Calculated properties

SmNi2Si2 (space group I4/mmm), (105) surface, no spin | PBEsol | surface energy γ 1.8 J m⁻²
AgP2 (space group P21/c) | r²SCAN+rVV10 | average volume per atom 19 Å³/atom [experiment: volume = 18.76 Å³/atom (diffraction)]
GaMgLi2 (101) surface (space group P4/nmm) | r²SCAN | surface energy γ 0.8 J m⁻²
V2Ti3O6 (space group C2/m) | r²SCAN | average volume per atom 10 Å³/atom